Calculated properties

Task: estimate the PBEsol, for the best-conducting or the mean polarisation result for ZrW$_2$B$_4$ [Immm, No. 71] (wavelength: 633, thickness: 10) (remark: above a zero of ε1 at 2.92 eV that is too damped to count).
Answer: lowest plasmon energy for the most conductive or the average polarisation 23.19 eV

Q: What does r2SCAN with spin-orbit coupling give for BiCd$_4$O(BO$_3$)$_3$ [Cm, No. 8]?
A: The valley splitting at the valence band maximum (r2SCAN) is 6 meV.

Task: estimate the r2SCAN result for Mg$_5$Hg$_3$ [P6$_3$/mcm, No. 193].
Answer: energy width of the hyperbolic regime 0.00 eV, CIE 1976 a,b chroma 1, lightness L* 91, CIELAB a* 0.00, b* 0.00 and lowest plasma energy E$_p$ over electric-field directions 5.17 eV

Q: What does r2SCAN give for CaCdSn$_2$O$_6$ [Imm2, No. 44]?
A: The average electron effective mass is 0.27 m₀.

Task: estimate the r2SCAN result for ZnP4 [P41212].
Answer: magnetic moment 0.00 Bohr magnetons per atom

Task: estimate the HSE06 result for ZrV$_2$O$_6$Br$_2$ [P-3m1, No. 164].
Answer: theoretical min. direct gap 2.84 eV

Task: estimate the r2SCAN+rVV10 result for Nb$_3$CP$_2$ [P6$_3$/mmc, No. 194].
Answer: ħω_p (largest principal component) 3.83 eV and range of the plasma energy ħω_p over all directions (highest minus lowest) 0.19 eV

Q: What does PBEsol give for LiPd$_2$H$_2$ [I4/mmm, No. 139]?
A: The cell volume per atom is 9.4 Å³ per atom.

Q: What does isotropic Eliashberg theory in PBEsol give for ScMo$_2$AlC$_2$ MAX phase?
A: The superconducting transition temperature from isotropic Eliashberg theory is 0.5 K.

Task: estimate the r2SCAN+rVV10 result for KTa$_2$S$_4$ [P2/m, No. 10].
Answer: formation energy per atom -1.27 eV/atom

Q: What does r2SCAN+rVV10 give for KLiBe$_2$F$_6$ [I4$_1$/a, No. 88]?
A: The formation energy per atom is -3.40 eV/atom.

Task: estimate the r2SCAN result for KNb$_4$O$_5$F [P4/mmm, No. 123].
Answer: magnetic moment 0.00 Bohr magnetons per atom

Task: estimate the HSE06 result for TlScGa$_2$O$_6$ [Cm, No. 8].
Answer: magnetic moment 0.00 Bohr magnetons per atom

Q: What does r2SCAN give for NaBe$_2$(BO$_3$)F$_2$ [R32, No. 155]?
A: The cell volume per atom is 10.1 Å³ per atom.
Experiment gives NaBe2(BO3)F2 (C2) a volume of 10.66 Å³/atom (diffraction).

Q: What does r2SCAN give for CsRb2Ag3Sb2 [R3m]?
A: The formation energy per atom is -0.41 eV/atom.

Task: estimate the r2SCAN result for Sr$_2$LaAlO$_5$ [Fmmm, No. 69].
Answer: density 5.42 g/cc, signed distance to the hull of all other phases (positive above) 21 meV per atom and energy of cohesion 6.13 eV/atom

Q: What does r2SCAN give for KPb2 [Fd-3m]?
A: The magnetic moment is 0.00 Bohr magnetons per atom.

Q: What does DD-r2SCANH with spin-orbit coupling give for ThTiBr$_4$Cl$_4$ [I-4, No. 82]?
A: The theoretical band-gap energy is 4.31 eV.

Task: estimate the r2SCAN+rVV10 result for ZnSb$_2$ [C222$_1$, No. 20].
Answer: V$_{zz}$(Sb) -31.95 10²¹ V/m², Sb quadrupolar asymmetry parameter η$_Q$ 0.57 and highest zero-field quadrupole resonance frequency of antimony-121 119.1 MHz

Task: estimate the r2SCAN+D4 result for Li$_5$I$_2$Br$_3$ [Cmc2$_1$, No. 36].
Answer: magnetic moment 0.00 Bohr magnetons per atom

Q: What does r2SCAN+rVV10 give for BiCdO$_2$I [Cmcm, No. 63]?
A: The density is 7.74 g/cc, the signed distance to the hull of all other phases (positive above) is 29 meV per atom and the energy of cohesion is 3.37 eV/atom.

Q: What does r2SCAN+rVV10 give for YScCl3 [C2/m]?
A: The magnetic moment is 0.00 Bohr magnetons per atom.

Task: estimate the r2SCAN result for Li$_2$ZnMo$_2$N$_4$ [P31m, No. 157].
Answer: cell volume per atom 9.9 Å³ per atom

Q: What does r2SCAN give for YIrC2 [Amm2]?
A: The theoretical band-gap energy is 0.00 eV.